First-principles data

At the PBEsol level, Cd2 Co1 Ni1 in P4/mmm shows an electronic DOS in a window of about ±0.2 eV centered on the Fermi energy of 1.112 states/eV per atom, a mean Fermi velocity ⟨v_F⟩ of 2.460 10⁵ m/s, a spin polarisation of the electronic states near the Fermi level of -68.27 %, an isotropic shear modulus μ (Hill approximation) of 42.31 GPa, a polycrystalline Young's modulus (Hill) of 114.5 GPa and a single-crystal elastic constant C11 of 182.1 GPa. At the LDA level, C1 O2 in R-3c (at 3 GPa) (remark: without LO-TO splitting) shows an ω_max(Γ) of 2443 cm⁻¹. When C1 O2 (alpha-C1 O2 (cubic), Pa-3) is measured, the highest zone-centre phonon is 2344 cm⁻¹ (film, 65 K, infrared transmission spectroscopy). According to r2SCAN+D3(BJ)-ATM, Ga1 In1 Li2 S3 Se1 in P1 has a directionally averaged hole effective mass (harmonic mean) of 0.646 mₑ. According to r²SCAN, C1 Mg1 N2 in R-3m (under uniaxial strain of +1% in the [0001] direction) (remark: without LO-TO splitting) has an ω_max(Γ) of 2167 cm⁻¹. According to rev-vdW-DF2, Hf1 N3 Ti1 Zr1 in C2 has a calculated band gap of 0.00 eV. At the HISS level, Al1 Nb1 O4 in P2/c (remark: doubtful) shows a directionally averaged hole effective mass (harmonic mean) of 1.177 mₑ. According to CHGNet 0.3.0 (machine-learned potential), Cu1 F6 Sn1 in P-1 (under uniaxial strain of -3% in the [010] direction) (remark: without LO-TO splitting) has an ω_max(Γ) of 504 cm⁻¹. According to r²SCAN, As1 Ga4 P2 Sb1 in P-4m2 has a directionally averaged hole effective mass (harmonic mean) of 0.153 mₑ, an isotropic shear modulus μ (Hill approximation) of 46.95 GPa, a polycrystalline Young's modulus (Hill) of 116.0 GPa, a single-crystal elastic constant C11 of 144.0 GPa and a single-crystal elastic constant C12 of 24.05 GPa. According to HSE06, Ga1 In1 Mn2 in P4/mmm has a net spin moment of 2.11 μB/atom. At the PBEsol level, S1 Te3 Zn4 in P3m1 shows a min. optical phonon freq. at Γ (imag. as negative) of 33.76 cm⁻¹, a mean phonon thermal conductivity κ_ph at a temperature of 300 K of 6.527 W/mK, a κ_L perpendicular to c at 300 K of 6.723 W/mK, a phonon thermal conductivity along the c-axis at 300 K of 6.135 W/mK and an average κ_L at 300 K (isotopically pure) of 6.702 W/mK. At the r²SCAN level, B6 Mo2 W1 in R-3m shows a formation energy of -0.22 eV atom⁻¹. At the r²SCAN level, Ag2 Ba1 Hf1 S3 Se1 in P1 shows an incompressibility of 36 GPa. At the MS0 level, AlScZr2 in P4mm shows a formation energy of -0.23 eV atom⁻¹. At the RS-DDH level, cubic BP (strained +1.5% in shear between [001] and [110]) shows a calculated minimum vertical band gap of 3.963 eV. Experiment gives BP (F-43m) a smallest direct gap of 4.25 eV (film, photo- and electroreflectance). At the LDA level, Ag2 S2 Sn1 Te2 Zn1 in Fmm2 shows a calculated band gap of 0.00 eV. According to PBEsol, Ba5S4Se in C2/m has a min. optical phonon freq. at Γ (imag. as negative) of 59.54 cm⁻¹, a one-third of the trace of the high-frequency dielectric tensor of 5.099 and a n_avg (long-wavelength limit, mean over directions) of 2.258. At the SOGGA level, wurtzite CdSe in P63mc shows a V/N of 27.9 Å³/atom. Measurements on CdSe (P63mc) find a volume of 28.05 Å³/atom (diffraction). At the HSE06 level, Ba3 O1 Si1 in Imma (at 1.5 GPa) shows a calculated band gap of 0.33 eV. In the lab, Ba3 O1 Si1 (orthorhombic inverse perovskite, Pnma) at ambient pressure shows a band gap of 0.62 eV (ceramic, 300 K, diffuse reflectance). At the HSE06 level, Mg2AgGaTe4 in I-42m (+4.5% uniaxial strain along [001]) shows a V/N of 32.7 Å³/atom. According to PBEsol+DMFT, Mo1 Se1 Te1 in R3m has a calculated band gap of 0.75 eV. At the GW (G0W0 from r2SCAN) level, K2FBr in R-3m shows a calculated minimum vertical band gap of 7.123 eV. At the HSE06 level, Al2 Co1 Cu1 in P4/mmm shows a calculated band gap of 0.00 eV. According to BLYP, MgTiIrZn in F-43m has a formation energy of -0.59 eV atom⁻¹. According to PBEsol, Cd1 Pb5 Se6 in C2/m has a calculated band gap of 0.57 eV. According to r²SCAN, TiCoAgCu in P4mm (at 8 GPa) has a V/N of 13.1 Å³/atom. According to PBEsol, O3 Pb1 Sn1 in R3 (remark: doubtful) has a lattice parameter c of 19.95 Å. According to PBEsol, HgZn3Se2Te2 in P3m1 (+3% uniaxial strain along [11-20], other dimensions held) (remark: without LO-TO splitting) has an ω_max(Γ) of 209 cm⁻¹. At the r²SCAN level, Hf1 Sn1 Zr1 in I4mm shows an electronic DOS in a window of about ±0.2 eV centered on the Fermi energy of 0.489 states/eV per atom, a mean Fermi velocity ⟨v_F⟩ of 3.214 10⁵ m/s, a direction-averaged ω_p of 2.621 eV, a Drude ħω_p (ab-plane component) of 2.206 eV, an unscreened plasma frequency along c of 3.296 eV and an orientation-averaged ρλ product of 30.59 10⁻¹⁶ Ω m². At the PBEsol level, B1 Ga1 P1 Sb1 in I212121 shows an incompressibility of 92 GPa. According to rVV10, SnTi2Se6 in R-3 has a V/N of 24.2 Å³/atom. According to PBEsol, Co3N in P6322 (-0.75% uniaxial strain along [0001]) has a min. optical phonon freq. at Γ (imag. as negative) of 151.4 cm⁻¹. According to HSE06, Cu2InGaSe3S in P1 has a calculated band gap of 1.25 eV.